DFT results

Task: estimate the MACE-MPA-0 (machine-learned potential) result for brannerite (UTi<sub>2</sub>O<sub>6</sub>).
Answer: cell volume per atom 12.8 Å³/atom
Experimentally, UTi2O6 (C2/m) has a volume of 12.45 Å³/atom (diffraction).

Task: estimate the DFT (r2SCAN) result for monoclinic SrBiO<sub>3</sub> (strontium bismuth oxide) [P2<sub>1</sub>/c, #14] (+1.5% shear strain between [100] and [010]).
Answer: strain energy E<sub>s</sub> 0.696 meV per atom and shear stress component 0.961 GPa